Calculated properties

When CdAgZn₂ [Fm3̄m, No. 225] is calculated with DFT-LDA, the N(E) within ~0.4 eV of E_F is 0.200 states/eV per atom. When a S atom occupying a N lattice site (next to 6 Nb) in Nb₂WCN₂ [P3m1, No. 156] (sublattice concentration 1/8) is calculated with GGA-PBE, the N(E) within ~0.4 eV of E_F is 0.145 states/eV per atom. When InSb [Cmcm, No. 63] is calculated with r²SCAN+SOC, the N(E) within ~0.4 eV of E_F is 0.368 states/eV per atom. We ran GGA-PBEsol on Cu substituting for Pd in delafossite PdCoO2 [R-3m] (14.3% Cu) and found that its N(E) within ~0.4 eV of E_F is 0.344 states/eV per atom. We ran DFT-LDA on WMoSi2C4 [P3m1] and found that its N(E) within ~0.4 eV of E_F is 0.387 states/eV per atom. We ran r²SCAN on a neutral Al vacancy defect in AlSb [Cmcm, No. 63] (supercell of 32 atoms) and found that its N(E) within ~0.4 eV of E_F is 0.325 states/eV per atom. When Ir is calculated with GGA-PBE, the N(E) within ~0.4 eV of E_F is 1.002 states/eV per atom, the Hill-averaged shear modulus G_H is 219.9 GPa, the VRH Young's modulus is 545.7 GPa, the elastic stiffness coefficient c11 is 585.8 GPa, the elastic stiffness coefficient c12 is 233.6 GPa and the elastic stiffness coefficient c44 is 255.1 GPa. As measured, Ir (Fm-3m) has a shear modulus of 220.41 GPa (298 K, average of experimental values), a Young's modulus of 538 GPa (fcc), a C11 of 580 GPa (fcc, 298 K), a C12 of 242 GPa (single crystal, 300 K) and a C44 of 256 GPa (single crystal, 300 K). When ScZr₃N [Cmcm, No. 63] is calculated with GGA-PBE (remark: doubtful: the average over energy may be far from the value at the Fermi level itself, and can even change the other way), the N(E) within ~0.4 eV of E_F is 0.734 states/eV per atom. When an In atom occupying a Mo lattice site in NbMoSe₂Te₂ [P6̄m2, No. 187] (sublattice concentration 1/4) is calculated with rev-vdW-DF2 (remark: doubtful: the average over energy may be far from the value at the Fermi level itself, and can even change the other way), the N(E) within ~0.4 eV of E_F is 0.546 states/eV per atom. We ran PBE+D3 on a neutral Sn vacancy defect (site 2 of 2) in SnGe₂ [P3m1, No. 156] (supercell of 24 atoms) and found that its N(E) within ~0.4 eV of E_F is 0.237 states/eV per atom. When As substituting for Si in Cr3Si [Pm-3n] (1 in 8) is calculated with r²SCAN+rVV10, the N(E) within ~0.4 eV of E_F is 0.657 states/eV per atom. When a neutral Ti vacancy defect in TiTaSi₄ [P2₁/m, No. 11] (supercell of 24 atoms) is calculated with GGA-PBE, the N(E) within ~0.4 eV of E_F is 0.312 states/eV per atom.